Pt5Au [P4/mmm], +1.2% biaxial strain in the (001) plane by r2SCAN meta-GGA -> ε⊥ (normal to the (001) plane) -1.886 %
rock-salt lead selenide by PET-OMAD-S (machine-learned potential) -> Voigt–Reuss–Hill shear modulus 21.63 GPa, VRH Young's modulus 56.38 GPa, c11 123.7 GPa, c12 9.79 GPa, c44 9.78 GPa, Poisson's ratio from the Hill-averaged bulk and shear moduli 0.303; vs lab value: shear modulus 25.4 GPa, Young's modulus 64.3 GPa (polycrystal, resonant ultrasound spectroscopy), C11 123.7 GPa (300 K), C12 19.3 GPa (300 K), C44 15.53 GPa (cubic, single crystal, 298 K), Poisson's ratio 0.291 (isotropic average of measured elastic constants)
Sr2CrNbO6 [C2/m, No. 12] by r2SCAN+rVV10 (remark: not the ground state) -> calculated band gap 1.6 eV; vs lab value: Sr2CrNbO6 (Fm-3m): band gap 2.36 eV (diffuse reflectance)
Li2TlPO4 [I-42m, No. 121], uniaxial strain ε = -0.5% along [100] by LAK -> calculated band gap 4.0 eV
Hf2ZnN [R-3m] by LDA (VWN) -> DOS near EF (about ±0.2 eV) 0.448 states/eV per atom, mean Fermi speed 4.088 10⁵ m/s
dimolybdenum nitride [R-3m, No. 166], at 2 GPa by MACE-MPA-0 (machine-learned potential) (remark: without LO-TO splitting) -> highest-frequency Γ mode without LO–TO splitting 504 cm^-1
ZrTi2N3 [P4/nmm, No. 129] by HSE06 hybrid DFT -> formation energy from the elements -1.8 eV per atom
Ga4SnGe3Se4 [Cm, No. 8] by DFT-LDA -> calculated band gap 0.0 eV